Calculated properties

Formula	Symmetry	System	Theory	Remark	Result	experiment
MgCu2SiS4	Pmn21	-3.6% biaxial strain in the (010) plane	DFT-HSE06	-	calculated band-gap energy 3.1 eV	unstrained MgCu2SiS4 (Pmn21): band gap = 3.2 eV (powder, UV/Vis/NIR diffuse reflectance)
Y2Se3	R-3c	-	SOGGA	-	min. optical phonon freq. at Γ (imag. as negative) 48.13 cm⁻¹; average high-frequency dielectric constant 7.573; long-wavelength refractive index n∞ averaged over polarisation directions 2.752; ne − no 0.007	-
tetragonal BeGeN2	I-42d	-	PET-OMat-S (machine-learned potential)	-	arithmetic mean of the Voigt and Reuss shear moduli 138.5 GPa; VRH-averaged elastic modulus E 334.2 GPa; elastic stiffness constant C11 306.3 GPa; elastic stiffness constant C12 130.8 GPa; elastic stiffness constant C13 126.9 GPa; elastic stiffness constant C33 328.6 GPa	-
tetragonal Pd2VTaSi4	P4/mmm	-	PBEsol+DMFT	-	largest long-lived d-shell local moment in the paramagnetic state 0.285 μB; maximum equal-time d-shell moment 1.857 μB; m*/m_band 1.106	-
orthorhombic InIrS	Pmn21	-	AM05	-	electron effective mass 0.50 mₑ	-
monoclinic Pb6STe5	C2/m	-	optB88-vdW	doubtful	electron effective mass 0.14 mₑ	-
trigonal PdPtTe3S	P3m1	-	HSE06+D3(BJ)	-	formation energy per atom -0.4 eV/atom	-
trigonal GaIn3B2As6	P3m1	-	DFT-PBEsol	-	K0 69 GPa	-
PtIrSi	P4/nmm	-	DFT-r2SCAN	-	mean atomic volume 15 Å3/atom	-
trigonal Cd2Ba2O2SeTe	P3m1	in the unit cell of Ba2Zn2O2SeTe	DFT-PBEsol	-	calculated band-gap energy 1.0 eV	-
Ga2InAsSb2	Imm2	+3% uniaxial strain along [001]	N12	-	min. optical phonon freq. at Γ (imag. as negative) 49.53 cm⁻¹	-
tetragonal SnCuPd2	P4/mmm	-	DFT-r2SCAN	-	ab-plane electron-phonon resistivity at 300 K 13.26 μΩ cm; phonon resistivity ρph parallel to c at T = 300 K 7.646 μΩ cm; electron-phonon coupling constant λ 0.360; 300 K electron mean free path 10.84 nm	-
tetragonal Pt2NiV	P4/mmm	-	DFT-PBEsol	-	formation energy per atom -0.4 eV/atom	-
rhombohedral Ca2STe	R-3m	-	LAK	-	calculated band-gap energy 2.0 eV	-
RbCu3TeSe	P3m1	-	MACE-MPA-0 (machine-learned potential)	-	mean atomic volume 30 Å3/atom	-
tetragonal Cu5Co	P4/mmm	+1.5% [001] uniaxial strain	DFT-PBEsol	-	calculated band-gap energy 0.0 eV	-
cubic NbK3S4	I-43m	in the unit cell of Tl3NbS4	DFT-r2SCAN	-	calculated minimum direct energy gap 2.512 eV	-
MnZn3Te4	P-42m	+0.8% biaxial strain in the (110) plane	DFT-HSE06	-	mean atomic volume 30 Å3/atom	-
Zr2TiRh	P4/mmm	-	DFT-PBEsol	-	K0 136 GPa	-
Al2O3	R-3	-	DFT-PBEsol	-	mean atomic volume 9 Å3/atom	Al2O3 (R-3c): volume = 8.47 Å³/atom (300 K, diffraction)
SrAl2S4	I422	-	r²SCANh	-	calculated band-gap energy 5.0 eV	-
rhombohedral Pd3SeS5	R3	-	r²SCAN+D3(BJ)	-	mean atomic volume 18 Å3/atom	-
orthorhombic Al4PAs3	Pmm2	-	evGW@r²SCAN	-	calculated band-gap energy 2.2 eV	-
orthorhombic V2TiO4	Imma	-	DFT-PBEsol	-	magnetic moment per atom 0.0 μB per atom	-
beta-mercuric sulfide	F-43m	+0.5% [001] uniaxial strain	DFT-HSE06	-	mean atomic volume 26 Å3/atom	unstrained HgS (F-43m): volume = 25.05 Å³/atom (diffraction)
monoclinic Cd2Pb2S3Te	Pm	+4.5% [010] uniaxial strain	DFT-HSE06	-	calculated minimum direct energy gap 2.222 eV; elastic strain energy 6.637 meV/atom; axial stress under uniaxial loading (tensile positive) 1.470 GPa	-
trigonal ZrY2N3	P-3m1	-	DFT-r2SCAN	without LO-TO splitting	top zone-centre optical mode 506 cm⁻¹	-
monoclinic AlGaIn2SbAs2P	Cm	-	DFT-r2SCAN	-	crystallographic density Dx 4.944 g/cc; mean nearest-neighbour distance 2.487 Å; a 13.90 Å; unit-cell parameter b 4.221 Å; c-axis lattice parameter 7.301 Å; β (conventional cell) 99.61 degrees	-
YLaAl2Si2	P-3m1	-	DFT-HSE06	-	DOS within ~0.2 eV of EF 0.172 states/eV per atom; arithmetic mean of the Voigt and Reuss shear moduli 62.17 GPa; VRH-averaged elastic modulus E 149.5 GPa; elastic stiffness constant C11 193.8 GPa; elastic stiffness constant C12 60.35 GPa; elastic stiffness constant C13 47.04 GPa	-
NaLiTa2S4	P-3m1	-1.5% biaxial strain in the (0001) plane	DFT-HSE06	-	calculated band-gap energy 1.1 eV	-
tetragonal CrCs2F5	P4/mmm	-	HISS	-	electron effective mass 1.28 mₑ	-
orthorhombic ZnV3	Cmmm	-	DFT (LDA)	-	formation energy per atom 0.0 eV/atom	-